Relaxed structures from a DFT study of interstitial C in Ga2O3 (C2/m)

They can include metastable forms and reference structures, such as a clean host or a free molecule. Learned potentials proposed many of the starting structures, and made any amorphous part.

A periodic cell (CGa32O48, charge -2), relaxed in DD-RSH-CAM with forces of up to 0.29 eV/Å left:
81
Lattice="7.5168 1.5199 -5.6385 -6.1282 7.5993 -0.0024 4.7396 7.5993 5.6432" pbc="T T T"
O 3.4 6.064 -5.28
Ga 5.342 6.03 -4.661
Ga 5.291 3.03 -4.595
O 7.192 3.036 -4.334
O 1.064 7.591 -4.327
Ga 8.211 4.52 -3.981
Ga 2.076 6.108 -3.963
Ga 2.075 9.113 -3.959
O 5.15 7.492 -3.555
O 4.984 1.504 -3.457
O 4.994 4.547 -3.453
O 2.476 3.025 -2.208
O 2.518 6.014 -2.196
O 8.621 7.612 -2.22
O 2.483 12.236 -2.211
C 2.73 9.12 -2.139
O 4.125 9.12 -2.105
Ga 5.408 4.605 -1.674
Ga -0.716 6.072 -1.691
Ga 5.302 7.691 -1.687
Ga -0.714 9.123 -1.685
Ga 5.304 10.551 -1.686
O 0.266 4.558 -1.374
O 6.345 6.138 -1.373
O 0.24 7.592 -1.39
O 0.228 10.663 -1.39
O 6.339 12.114 -1.367
O 6.456 9.121 -1.331
Ga 8.262 6.116 -1.055
Ga 2.2 1.503 -1.05
Ga 2.172 4.542 -1.035
Ga 2.172 7.581 -1.017
Ga 8.295 9.122 -1.048
Ga 2.161 10.668 -1.036
O 4.063 4.542 -0.38
O -2.069 6.044 -0.444
O -2.063 9.119 -0.435
O 10.176 9.122 -0.37
O 4.05 13.715 -0.39
O 4.1 7.505 -0.208
O 4.096 10.745 -0.221
O -4.084 7.587 0.331
O 2.005 12.19 0.348
O 2.031 3.029 0.354
O 1.998 6.066 0.367
O 8.148 7.602 0.374
O 8.149 10.655 0.402
O 2.02 9.117 0.534
Ga -2.167 10.688 0.979
Ga 3.925 12.157 1.042
Ga 3.911 15.185 1.014
Ga 3.914 6.11 1.08
Ga -2.234 7.6 1.078
Ga 3.868 9.128 1.088
O -0.261 4.512 1.303
O -0.308 7.596 1.341
O -0.265 10.672 1.328
O 5.838 6.071 1.399
O 5.801 9.133 1.393
O 5.834 12.193 1.397
Ga 0.638 6.064 1.65
Ga 6.778 7.611 1.638
Ga 0.631 9.125 1.713
Ga 6.776 10.655 1.659
Ga 0.701 12.168 1.663
O -2.366 9.228 2.088
O 3.613 4.583 2.191
O 3.584 13.67 2.18
O 3.597 7.599 2.278
O 3.59 10.663 2.261
O 1.076 12.139 3.448
O 1.089 15.191 3.41
O 1.089 9.137 3.476
Ga 4.044 7.585 4.027
Ga 4.035 10.629 4.012
Ga -2.11 12.132 3.974
O 5.018 9.111 4.296
O -1.118 13.654 4.283
Ga 0.723 10.632 4.617
Ga 0.799 13.675 4.593
O 2.665 10.631 5.267

A periodic cell (CGa32O48), relaxed in HSE06 with forces of up to 0.26 eV/Å left:
81
Lattice="7.5168 1.5199 -5.6385 -6.1282 7.5993 -0.0024 4.7396 7.5993 5.6432" pbc="T T T"
O 3.398 6.153 -5.26
Ga 5.21 3.1 -4.581
Ga 5.294 6.111 -4.612
O 7.083 3.232 -4.477
Ga 1.955 9.307 -4.357
O 1.082 7.68 -4.317
Ga 8.193 4.609 -3.973
Ga 2.1 6.188 -3.902
O 4.976 1.556 -3.427
O 4.895 4.618 -3.426
O 5.071 7.626 -3.445
C 2.562 9.55 -2.529
O 2.884 8.36 -2.322
O 2.551 3.02 -2.215
O 8.657 7.66 -2.183
O 2.545 12.314 -2.221
O 2.485 5.972 -2.121
Ga 5.381 4.587 -1.66
Ga -0.68 6.084 -1.659
Ga -0.678 9.136 -1.657
Ga 5.408 7.604 -1.641
Ga 5.445 10.664 -1.645
O 0.262 4.536 -1.351
O 6.398 6.09 -1.354
O 0.325 7.611 -1.383
O 6.4 9.129 -1.357
O 0.27 10.682 -1.398
O 6.411 12.19 -1.362
Ga 2.229 1.501 -1.115
Ga 2.174 4.479 -1.014
Ga 8.314 6.153 -1.034
Ga 8.312 9.165 -1.037
Ga 2.208 10.789 -1.025
Ga 2.175 7.425 -0.82
O -2.029 6.106 -0.382
O -2.02 9.13 -0.36
O 10.19 9.154 -0.362
O 4.077 4.546 -0.328
O 4.135 7.542 -0.267
O 4.133 10.682 -0.32
O 4.076 13.716 -0.341
O -4.072 7.618 0.219
O 2.055 9.09 0.338
O 2.031 3.014 0.37
O 8.156 7.629 0.36
O 8.118 10.669 0.365
O 2.04 12.183 0.369
O 2.018 6.014 0.458
Ga -2.192 7.611 1.02
Ga 3.949 6.057 1.097
Ga 3.927 9.136 1.054
Ga -2.203 10.636 1.053
Ga 3.95 12.189 1.07
Ga 3.914 15.233 1.055
O -0.278 7.637 1.346
O -0.321 4.591 1.359
O 5.847 6.087 1.392
O 5.825 9.153 1.382
O -0.28 10.64 1.364
O 5.847 12.243 1.401
Ga 6.808 7.627 1.636
Ga 0.634 6.098 1.712
Ga 0.728 9.136 1.657
Ga 6.781 10.696 1.67
Ga 0.692 12.166 1.661
O 3.606 4.546 2.231
O 3.543 7.609 2.203
O -2.557 9.108 2.218
O 3.566 10.656 2.215
O 3.594 13.708 2.213
O 1.134 9.155 3.44
O 1.139 12.183 3.43
O 1.196 15.201 3.375
Ga 3.991 7.614 3.961
Ga 4 10.627 4.002
Ga -2.102 12.187 4.01
O 5.025 9.112 4.227
O -1.112 13.714 4.248
Ga 0.785 10.685 4.594
Ga 0.817 13.703 4.556
O 2.626 10.703 5.258

A periodic cell (CGa32O48), relaxed in DD-RSH-CAM with forces of up to 0.25 eV/Å left:
81
Lattice="7.5168 1.5199 -5.6385 -6.1282 7.5993 -0.0024 4.7396 7.5993 5.6432" pbc="T T T"
O 3.407 6.151 -5.246
Ga 5.226 3.102 -4.587
Ga 5.295 6.113 -4.614
O 7.097 3.22 -4.478
Ga 1.964 9.296 -4.36
O 1.089 7.676 -4.327
Ga 8.18 4.612 -3.98
Ga 2.09 6.179 -3.905
O 5.081 7.633 -3.451
O 5.016 1.554 -3.436
O 4.936 4.616 -3.428
C 2.546 9.54 -2.511
O 2.85 8.357 -2.297
O 2.511 3.018 -2.213
O 8.617 7.661 -2.18
O 2.499 12.316 -2.22
O 2.444 5.968 -2.119
Ga 5.391 4.589 -1.656
Ga -0.677 6.083 -1.657
Ga -0.676 9.137 -1.658
Ga 5.41 7.609 -1.645
Ga 5.451 10.668 -1.647
O 0.312 7.611 -1.364
O 0.263 10.681 -1.386
O 6.409 12.189 -1.352
O 0.254 4.537 -1.341
O 6.39 6.097 -1.349
O 6.391 9.133 -1.349
Ga 2.22 1.501 -1.114
Ga 2.167 4.477 -1.013
Ga 8.308 6.158 -1.032
Ga 8.305 9.164 -1.032
Ga 2.198 10.806 -1.011
Ga 2.165 7.42 -0.809
O -2.04 6.109 -0.39
O -2.03 9.132 -0.376
O 10.185 9.149 -0.374
O 4.072 13.716 -0.36
O 4.071 4.545 -0.34
O 4.131 7.538 -0.277
O 4.127 10.686 -0.331
O -4.065 7.623 0.218
O 2.034 3.027 0.38
O 8.162 7.628 0.369
O 2.06 9.081 0.361
O 8.132 10.666 0.377
O 2.046 12.183 0.382
O 2.023 6.023 0.47
Ga -2.182 7.618 1.016
Ga 3.933 9.132 1.049
Ga -2.196 10.64 1.045
Ga 3.923 15.229 1.044
Ga 3.96 6.061 1.086
Ga 3.96 12.191 1.06
O -0.275 7.634 1.344
O -0.321 4.596 1.353
O 5.855 6.084 1.38
O 5.832 9.15 1.369
O -0.272 10.643 1.355
O 5.855 12.234 1.39
Ga 6.803 7.624 1.632
Ga 0.631 6.097 1.709
Ga 0.716 9.135 1.66
Ga 6.781 10.688 1.665
Ga 0.687 12.166 1.664
O 3.645 4.552 2.224
O 3.588 7.606 2.202
O -2.516 9.117 2.209
O 3.606 10.657 2.208
O 3.636 13.707 2.209
O 1.098 9.153 3.445
O 1.106 12.182 3.437
O 1.158 15.202 3.377
Ga 4.001 7.614 3.962
Ga 4.006 10.63 4
Ga -2.09 12.186 4.007
O 5.017 9.113 4.239
O -1.117 13.715 4.259
Ga 0.782 10.684 4.6
Ga 0.811 13.703 4.56
O 2.623 10.7 5.248

A periodic cell (CGa32O48, charge -1, atomic moments summing to 0.8 μB), relaxed in r2SCAN with forces of up to 0.17 eV/Å left:
81
Lattice="7.5168 1.5199 -5.6385 -6.1282 7.5993 -0.0024 4.7396 7.5993 5.6432" pbc="T T T"
O 3.456 6.082 -5.279
Ga 5.37 3.041 -4.605
Ga 5.339 6.081 -4.592
O 7.272 3.072 -4.261
O 1.1 7.618 -4.259
Ga 2.1 6.095 -4.002
Ga 2.111 9.138 -3.975
O 4.976 1.532 -3.451
O 4.98 4.548 -3.46
O 4.971 7.602 -3.427
O 2.603 6.073 -2.253
O 2.578 3.018 -2.243
O 2.574 9.103 -2.197
O 8.528 7.707 -2.119
O 2.39 12.053 -2.112
Ga 5.495 4.546 -1.709
Ga -0.677 6.063 -1.656
Ga 5.477 7.62 -1.666
Ga -0.707 9.093 -1.685
Ga 5.408 10.689 -1.666
O 0.322 4.543 -1.399
O 0.306 7.592 -1.406
O 6.431 6.082 -1.336
O 6.394 9.179 -1.348
O 0.265 10.592 -1.324
O 6.478 12.142 -1.284
Ga 2.235 4.553 -1.091
Ga 8.359 6.083 -1.071
Ga 2.219 7.581 -1.079
Ga 2.204 1.519 -1.049
Ga 8.307 9.175 -0.994
Ga 2.172 10.585 -0.986
O 4.12 4.537 -0.466
O -2.011 6.085 -0.354
O 4.133 7.607 -0.36
O -2.011 9.094 -0.356
O 10.242 9.12 -0.35
O 4.094 10.648 -0.34
O 4.092 13.679 -0.325
O 2.035 6.146 0.229
O 2.044 2.97 0.26
O -4.054 7.597 0.375
O 8.178 7.612 0.395
O 2.046 9.107 0.365
O 8.194 10.65 0.372
O 2.05 12.154 0.401
Ga -2.148 10.624 0.936
Ga 3.981 6.09 0.962
Ga 3.942 9.124 1.045
Ga 3.927 15.199 1.043
Ga -2.166 7.591 1.059
Ga 3.92 12.167 1.053
O -0.314 4.56 1.352
O 5.869 6.08 1.409
O -0.255 7.568 1.369
O 5.847 9.114 1.377
O -0.271 10.633 1.412
O 5.833 12.173 1.379
Ga 6.83 10.649 1.645
Ga 0.793 3.093 1.686
Ga 0.793 6.027 1.669
Ga 6.858 7.604 1.688
Ga 0.715 9.091 1.681
Ga 0.732 12.156 1.687
O 2.091 4.568 2.194
C 3.417 4.604 2.225
O 3.568 7.606 2.191
O -2.55 9.137 2.19
O 3.586 10.636 2.21
O 3.573 13.684 2.222
O 1.208 9.139 3.445
O 1.203 12.172 3.457
O 1.206 15.207 3.454
Ga 4.043 7.569 3.963
Ga 4.069 10.619 3.978
Ga -2.025 12.153 4.028
O 5.04 9.09 4.247
O -1.04 13.697 4.34
Ga 0.859 10.649 4.607
Ga 0.856 13.693 4.616
O 2.732 10.635 5.275
